First-principles data

| crystal | symmetry | case | experiment | theory | remark | result |
|---|---|---|---|---|---|---|
| tetragonal Ba2ZnF6 | I4/mmm, no. 139 | - | - | an estimate of Ce³⁺'s light (r²SCAN+U ΔSCF and a learned potential's force constants, scaled to measurement) | - | estimated photon energy of 5d → 4f emission from trivalent cerium 3.58 eV |
| tetragonal Hg2Cd2ZnTe5 | I-4m2, no. 119 | interstitial Br atom | - | r²SCAN+rVV10 | may include the filling of a band, with the framework broken | E_bind (single Br interstitial) -0.62 eV |
| Ba2Pd5Ge4 | Cmce | (100) surface | - | DFT-r2SCAN | - | specific surface energy 0.79 J/m2 |
| alpha-Zn2V2O7 | - | - | Zn2V2O7 (C2/m): volume = 12.71 Å³/atom (diffraction) | DFT-r2SCAN | - | mean atomic volume 13.2 Å^3/atom |
| monoclinic Sr2SiO4 | - | - | formation enthalpy = -2329 kJ/mol (monoclinic) | DFT-HSE06 | - | formation energy per atom -3.12 eV per atom |
| trigonal CaY2NS2 | P-3m1, no. 164 | - | - | DFT-r2SCAN | - | bulk modulus K 101 GPa |
| monoclinic Sr8Mn3N8(010) surface | C2/m, no. 12 | - | - | DFT-r2SCAN | - | work function Φ 2.68 eV |
| orthorhombic Cd2ZnSe3 | Imm2, no. 44 | - | Cd2ZnSe3 (alloy, P63mc): band gap = 1.99 eV (295 K, photoluminescence) | DFT-HSE06 | - | computed direct gap Eg^dir 1.71 eV |